Calculated properties

formula	space group	system	functional	result	lab value
ZrGeO4	P-421m	-	GGA-PBE	harmonic mean of the directional hole effective masses 1.999 mₑ	-
orthorhombic Lu2Ru3Si5	Ibam, no. 72	-	GGA-PBE	D_calc 8.228 g/cc; avg. NN distance r_NN 2.500 angstrom; a 9.540 angstrom; b 12.13 angstrom; unit-cell parameter c 5.536 angstrom; Ru-site bond distance averaged over the first neighbor shell 2.462 angstrom	-
orthorhombic HfSi	Cmmm, no. 65	-	GGA-PBEsol	mean atomic volume 17.1 Å³/atom	HfSi (Pnma): volume 16.97 Å³/atom (diffraction)
TiVSnS6	-	2D sheet	GGA-PBEsol	electron work function 5.87 eV	-
rocksalt ErSb	-	-1% (111) biaxial strain	DFT-LDA	density of states within about 0.2 eV of the Fermi energy 8.385 states/eV per atom; average band velocity magnitude at E_F 0.426 10⁵ m/s; electron spin polarization in an energy window around E_F -94.48 %; largest on-site spin moment 2.521 μ_B	unstrained ErSb (Fm-3m): ordered moment 7 μB (for Er)
tetragonal Ni2HgSi	P4/mmm, no. 123	-	PET-OMat-S (machine-learned potential)	compression modulus 132 GPa	-
rhombohedral ScAlO3	R3, no. 146	-	SevenNet-0 (machine-learned potential)	lowest zone-center optical phonon frequency (negative if imaginary) 186.6 cm-1	-
monoclinic In2AuSb3	Cm, no. 8	P1 site ordering	GGA-PBEsol	density of states within about 0.4 eV of the Fermi energy 0.472 states/eV per atom; energy relative to the Imm2 ordering -3.601 meV per atom	-
monoclinic In2GaAlS5O	Cm, no. 8	-3.6% [010] uniaxial strain	mBJ	electron band mass 0.26 mₑ	-
beta-Nb2N	P-31m, no. 162	-	GGA-PBEsol	density of states within about 0.2 eV of the Fermi energy 0.387 states/eV per atom	-
monoclinic K2BiSbTe4	C2/m, no. 12	-	GGA-PBEsol	mean atomic volume 35.3 Å³/atom	-
gray selenium (Se)	-	(0001) in-plane biaxial strain of +1%, no out-of-plane cell relaxation	PBE+D3(BJ)	avg. NN distance r_NN 2.440 angstrom; distance from selenium to the closest atom in its first coordination shell 2.440 angstrom; d_max from Se to its first coordination shell 2.440 angstrom	-
Ag3P	P63/mmc	-	GGA-PBEsol	density of states within about 0.2 eV of the Fermi energy 0.190 states/eV per atom	-
rhombohedral CdZnSeTe	R3m, no. 160	-1.2% (10-10) biaxial strain	GGA-PBE	strain-induced change in total energy 1.453 meV per atom; average in-plane stress (σ_xx + σ_yy)/2 (tensile > 0) -0.900 GPa	-
Fe5Ni3	C222	-	DFT-LDA	density of states within about 0.2 eV of the Fermi energy 0.834 states/eV per atom; electron spin polarization in an energy window around E_F -58.62 %; largest on-site spin moment 2.671 μ_B	-
orthorhombic HfNiSi2	Pmn2_1, no. 31	+1.5% (001) biaxial strain	GGA-PBEsol	a 3.888 angstrom; b 5.700 angstrom; unit-cell parameter c 5.069 angstrom; D_calc 8.673 g/cc; avg. NN distance r_NN 2.456 angstrom; distance from nickel to the closest atom in its first coordination shell 2.381 angstrom	-